Computed values

r2SCAN run on Co₃O₆Y (space group C2/m, #12) finished: unit-cell edge length a = 4.880 angstrom, lattice parameter b = 8.450 angstrom, unit cell dimension c = 5.454 angstrom
HSE06 run on silica (space group Im-3m, #229) finished: unit-cell edge length a = 9.881 angstrom
r2SCAN run on Ti5Ta3N4 (space group P4mm), C substituting for N (site 4 of 4), 1 in 16 (remark: doubtful: the cells may differ in a second way, such as a distortion that only some of them made, so their differences needn't come from the stated change) finished: unit-cell edge length a = 3.099 angstrom, unit cell dimension c = 15.91 angstrom, average distance from the impurity site to the 6 nearest atoms = 2.148 angstrom, ΔV/V (per-atom volumes) = 1.170 %
r2SCAN run on Ca₃OSi (space group Imma, #74) finished: unit-cell edge length a = 6.636 angstrom, lattice parameter b = 9.387 angstrom, unit cell dimension c = 6.660 angstrom [measured: a = 6.668, b = 9.43, c = 6.668 Å (single crystal, 295 K, single-crystal XRD, on the paper's own axes)]
HSE06 run on AgO₂Rb (space group C2/c, #15) finished: unit-cell edge length a = 7.008 angstrom, lattice parameter b = 9.256 angstrom, unit cell dimension c = 5.808 angstrom, crystallographic density Dx = 4.195 g/cm³, mean nearest-neighbour distance = 2.203 angstrom, interaxial angle β in the conventional cell = 108.7 °
r2SCAN run on Ta2Nb3C2N3 (space group P3m1), P substituting for C (next to 6 Ta), 1 in 8 finished: unit-cell edge length a = 3.006 angstrom, unit cell dimension c = 14.46 angstrom, average distance from the impurity site to the 6 nearest atoms = 2.363 angstrom, ΔV/V (per-atom volumes) = 2.159 %
r2SCAN run on Al₂Ga₃InN₆ (space group P31m, #157), P-for-N substitution (PN) (next to 1 Al and 3 Ga), site fraction 1/18 finished: unit-cell edge length a = 5.626 angstrom, unit cell dimension c = 5.277 angstrom, average distance from the impurity site to the 4 nearest atoms = 2.227 angstrom, ΔV/V (per-atom volumes) = 3.663 %
PBEsol run on KGdS2 (space group R-3m), N substituting for S, 12.5% N finished: unit-cell edge length a = 3.973 angstrom, unit cell dimension c = 21.75 angstrom, average distance from the impurity site to the 3 nearest atoms = 2.269 angstrom, ΔV/V (per-atom volumes) = -3.144 %
r2SCAN run on OZr₂ (space group P-31m, #162) finished: unit-cell edge length a = 5.629 angstrom, unit cell dimension c = 5.210 angstrom
HSE06+D3 run on In2TeSe (space group P-3m1) finished: unit-cell edge length a = 4.176 angstrom, unit cell dimension c = 17.58 angstrom, crystallographic density Dx = 5.454 g/cm³, mean nearest-neighbour distance = 2.738 angstrom, average interlayer spacing = 8.792 angstrom
r2SCAN run on TlSe-type InGaTe2 (space group I4/mcm), Pd substituting for In, 25% Pd (remark: doubtful: the cell's symmetry or starting geometry may have kept it from a lower structure) finished: unit-cell edge length a = 8.247 angstrom, unit cell dimension c = 6.716 angstrom, average distance from the impurity site to the 10 nearest atoms = 3.363 angstrom, ΔV/V (per-atom volumes) = -7.692 %
r2SCAN run on cubic perovskite BaMoO₃, K-for-Ba substitution (KBa), x_K = 25% finished: unit-cell edge length a = 4.011 angstrom, average distance from the impurity site to the 12 nearest atoms = 2.848 angstrom, ΔV/V (per-atom volumes) = -2.049 %
HSE06 run on orthorhombic LaGaO3 (space group Pnma), Y substituting for La, 12.5% Y finished: unit-cell edge length a = 5.514 angstrom, lattice parameter b = 7.760 angstrom, unit cell dimension c = 5.477 angstrom, average distance from the impurity site to the 8 nearest atoms = 2.474 angstrom, ΔV/V (per-atom volumes) = -0.657 %
PBEsol run on AgCuMg (space group P4/nmm, #129), Au-for-Cu substitution (AuCu), site fraction 1/8 (remark: doubtful: the k-mesh, or the interpolation on it, may be too coarse) finished: unit-cell edge length a = 3.203 angstrom, unit cell dimension c = 9.175 angstrom
PBEsol run on PtSeTe (space group C2/m, #12), Br-for-Te substitution (BrTe), site fraction 1/12 finished: unit-cell edge length a = 12.23 angstrom, lattice parameter b = 3.883 angstrom, unit cell dimension c = 6.729 angstrom, average distance from the impurity site to the 3 nearest atoms = 2.735 angstrom, ΔV/V (per-atom volumes) = 0.072 %
r2SCAN run on Pd₁₂V (space group Im-3, #204), Pt-for-Pd substitution (Pt_Pd), x_Pt = 4.17% finished: unit-cell edge length a = 7.339 angstrom, average distance from the impurity site to the 11 nearest atoms = 2.735 angstrom, ΔV/V (per-atom volumes) = 0.047 %
r2SCAN+D3(BJ) run on Al2NP (space group R3m) finished: unit-cell edge length a = 3.444 angstrom, unit cell dimension c = 17.34 angstrom
r2SCAN run on B2 RuTi, Sc-for-Ru substitution (ScRu), x_Sc = 12.5% finished: unit-cell edge length a = 3.099 angstrom, average distance from the impurity site to the 8 nearest atoms = 2.737 angstrom, ΔV/V (per-atom volumes) = 3.236 %
PBEsol run on Al₂BIr₆, (111) thin film, ≈9-Å-thick layer, indices in the ordered crystal's lattice basis finished: unit-cell edge length a = 5.549 angstrom, mean nearest-neighbour distance = 2.179 angstrom, thickness excluding van der Waals radii = 6.699 angstrom
r2SCAN run on CaO₅V₂ (space group Pmmn, #59) finished: unit-cell edge length a = 3.571 angstrom, lattice parameter b = 11.31 angstrom, unit cell dimension c = 4.928 angstrom [measured: a = 3.6 Å (X-ray diffraction, on the paper's own axes)]
PBEsol run on 2H-CuGaO2 (space group P63/mmc), Ti substituting for Ga, 1 in 8 finished: unit-cell edge length a = 2.989 angstrom, unit cell dimension c = 11.45 angstrom, average distance from the impurity site to the 6 nearest atoms = 2.016 angstrom, ΔV/V (per-atom volumes) = 1.178 %
HSE06 run on AlCaFO₄Si (space group C2/c, #15) finished: unit-cell edge length a = 6.460 angstrom, lattice parameter b = 8.497 angstrom, unit cell dimension c = 6.958 angstrom, crystallographic density Dx = 3.419 g/cm³, mean nearest-neighbour distance = 1.764 angstrom, interaxial angle β in the conventional cell = 115.0 ° [measured: a = 6.435 Å (single crystal, single-crystal synchrotron XRD, on the paper's own axes)]
r2SCAN run on Sc3GaO (space group Pm-3m), F substituting for O, 1 in 7 finished: unit-cell edge length a = 4.347 angstrom, average distance from the impurity site to the 6 nearest atoms = 2.228 angstrom, ΔV/V (per-atom volumes) = 0.711 %
r2SCAN+rVV10 run on ZrTiSe4 (space group P2/m), Ga substituting for Ti, 1 in 4 finished: unit-cell edge length a = 6.046 angstrom, lattice parameter b = 3.694 angstrom, unit cell dimension c = 6.384 angstrom, average distance from the impurity site to the 6 nearest atoms = 2.619 angstrom, ΔV/V (per-atom volumes) = -0.296 %
r2SCAN run on Ge₃InLa₂Pd₄ (space group P-4m2, #115) finished: unit-cell edge length a = 4.375 angstrom, unit cell dimension c = 10.55 angstrom
r2SCAN+D3(BJ) run on Hf₄Se₅TaTe₅ (space group P3m1, #156) finished: unit-cell edge length a = 3.806 angstrom, unit cell dimension c = 32.61 angstrom
PBEsol run on CuNi₂Ru (space group P-6m2, #187) finished: unit-cell edge length a = 2.564 angstrom, unit cell dimension c = 8.095 angstrom, crystallographic density Dx = 10.16 g/cm³, mean nearest-neighbour distance = 2.503 angstrom, smallest interatomic separation = 2.499 angstrom
r2SCAN run on Cu5Sn (space group F-43m) finished: unit-cell edge length a = 6.850 angstrom
PBEsol run on PtPdSi2 (space group P21/m), under -2% of biaxial strain in the (100) plane (on the ordered crystal's own axes) finished: unit-cell edge length a = 5.669 angstrom, lattice parameter b = 3.480 angstrom, unit cell dimension c = 5.865 angstrom
r2SCAN run on BaSiSr (space group Pnma, #62) finished: unit-cell edge length a = 8.598 angstrom, lattice parameter b = 5.252 angstrom, unit cell dimension c = 9.611 angstrom
r2SCAN run on Ag₂In₂Se₆Si (space group Cc, #9) finished: unit-cell edge length a = 12.81 angstrom, lattice parameter b = 7.534 angstrom, unit cell dimension c = 12.75 angstrom [measured: a = 12.668, b = 7.457, c = 12.613 Å (on the paper's own axes)]
HSE06 run on H₂KN (space group P2₁2₁2, #18) finished: unit-cell edge length a = 4.614 angstrom, lattice parameter b = 5.480 angstrom, unit cell dimension c = 4.309 angstrom